First-principles data

formula	symmetry	system	expt.	method	remark	result
monoclinic AuIn2PdRh(112) surface	P2/m, No. 10	-	-	r²SCAN+rVV10	-	workfunction 4.8 eV
hexagonal LiN16Si8TiW3	P63/mmc, No. 194	-	-	r²SCAN	-	shear modulus μ 77 GPa; elastic modulus 189 GPa
triclinic N20Ti19	P-1, No. 2	-	-	r²SCAN	-	V/N 10 Å³/atom
rhombohedral AlSiTe(0001) surface	R-3m, No. 166	-	-	r²SCAN+rVV10	-	surface energy per unit area 0.1 J/m^2
trigonal Li4MgN6Zr3	P3m1, No. 156	neutral vacant N site (VN)	-	r²SCAN	-	M_tot(with vacancy) − M_tot(pristine) 0.00 μB
hexagonal Co3Ir	P63/mmc, No. 194	-	-	r²SCAN	-	maximum magnetic moment on an individual atom 2.02 μB; saturation magnetisation μ_0M_s 1.60 T; abs((N_↑ − N_↓)/(N_↑ + N_↓)) at EF 59 %; energy by which FM order is favored over the best competing order 59 meV per magnetic atom
hexagonal AuKTe	P63/mmc, No. 194	-	-	r²SCAN	-	bulk modulus 32 GPa
orthorhombic Li3O4V	Pmn21, No. 31	-	-	r²SCAN+rVV10	-	bulk modulus 72 GPa
rhombohedral Ni8O24TaTi7	R3, No. 146	-	-	r²SCAN	the magnetic order is undecided	maximum magnetic moment on an individual atom 1.60 μB; saturation magnetisation μ_0M_s 0.43 T; abs((N_↑ − N_↓)/(N_↑ + N_↓)) at EF 100 %; energy by which FM order is favored over the best competing order 0.0 meV per magnetic atom
hexagonal CuLuO2	P63/mmc, No. 194	-	-	DD-RSH-CAM with spin-orbit coupling	-	calculated band-gap energy 4.8 eV
hexagonal Au2CsSb2Th	P63/mmc, No. 194	-	-	r²SCAN	-	bulk modulus 45 GPa
tetragonal Al2As4CdGe	I-42m, No. 121	-	-	G0W0@r²SCAN (with r²SCAN's spin-orbit coupling added)	-	calculated G0W0+SOC direct band gap 1.81 eV; calculated energy of the minimum direct gap above Eg in G₀W₀ with SO coupling 0.00 eV
tetragonal Ga4ScTi(001) surface	I-4m2, No. 119	-	-	r²SCAN	-	surface energy per unit area 1.1 J/m^2
tetragonal Ti4V5	I4/mmm, No. 139	-	-	GGA-PBEsol	-	formation energy per atom 0.2 eV per atom
orthorhombic AsIr2Th(010) surface	Cmcm, No. 63	-	-	r²SCAN	on the Th side of (010), C next to Th, H to Ir and Th	energy barrier for dissociating gaseous CH4 on the surface (r²SCAN) 0.72 eV; r2SCAN CH4* dissociation barrier 0.89 eV; energy of the CH4 dissociation transition state with the r2SCAN functional 0.72 eV
monoclinic CuIn3Na4S12Sc2Zr(21-4) surface	P21/m, No. 11	-	-	r²SCAN+rVV10	-	surface energy per unit area 0.5 J/m^2
trigonal HgMnO6Te	P-31c, No. 163	-	-	r²SCAN+U	-	V/N 12 Å³/atom
Sc3Hg2N2	R-3m	-	-	r²SCAN	-	V/N 16 Å³/atom
Ba2Si2Se	C2/c	-	-	HSE	-	calculated minimum direct band gap 1.55 eV; calculated band gap with SOC 1.50 eV
monoclinic Y2O3	C2/m	-	bulk modulus = 159 GPa (powder, pressure-volume equation of state)	r²SCAN	-	bulk modulus 154 GPa
tetragonal BFeGaSe4	I-4, No. 82	-	-	r²SCAN	-	net magnetic moment μ 0.0 μB/atom
Zr24AsO47	P1	-	-	GGA-PBEsol	-	bulk modulus 177 GPa
rhombohedral KO8P2Sb	R-3, No. 148	-	-	r²SCAN	-	shear modulus μ 29 GPa; elastic modulus 66 GPa
NbReO6	P21	-	-	r²SCAN+rVV10	-	V/N 12 Å³/atom